Computed values

Bi₂HgPo₄ (R-3m) / optB86b-vdW / formation enthalpy -0.07 eV/atom
TiURb₂O₆ (R3m) / r2SCAN / formation enthalpy -2.92 eV/atom
Cd₂GeTe₄ (I-42m) / r2SCAN+rVV10 / formation enthalpy -0.29 eV/atom
SnGeS3 (Ima2) / r2SCAN+rVV10 / formation enthalpy -0.36 eV/atom
Sn₂TeSe (R3m) / r2SCAN+rVV10 / formation enthalpy -0.36 eV/atom
B20 MnSi (P213) / r2SCAN / formation enthalpy -0.33 eV/atom [expt.: formation enthalpy = -58.62 kJ/mol]
Cr₂NiS₄ (C2/m) / r2SCAN / formation enthalpy -0.89 eV/atom
Sn2SiO4 (Cmcm) / r2SCAN+rVV10 / formation enthalpy -2.09 eV/atom
Ta₂Cd₂O₆Se (Fd-3m) / r2SCAN / formation enthalpy -2.27 eV/atom
K2Be2O3 (P-1) / r2SCAN / formation enthalpy -2.25 eV/atom
CrB-type CaSi (Cmcm) / r2SCAN / formation enthalpy -0.61 eV/atom [expt.: formation enthalpy = -99.2 kJ/mol (give or take 0.023, at 298 K, from vapour pressures by Knudsen effusion)]
NaSbTe2 (I41/amd) / r2SCAN+rVV10 / formation enthalpy -0.50 eV/atom
Sn₂SiF₈ (C2) / rev-vdW-DF2 / formation enthalpy -2.77 eV/atom
YAuCl6 (C2) / r2SCAN+D4 / formation enthalpy -1.50 eV/atom
gamma-TiAl (P4/mmm) / PBEsol / formation enthalpy -0.40 eV/atom [expt.: formation enthalpy = -72.7 kJ/mol]
Sb₂O₃ (C2/m) / r2SCAN+rVV10 / formation enthalpy -1.43 eV/atom [expt.: Sb2O3 (cubic, Fd-3m): formation enthalpy = -708.8 kJ/mol, or -1.469 eV/atom (298 K)]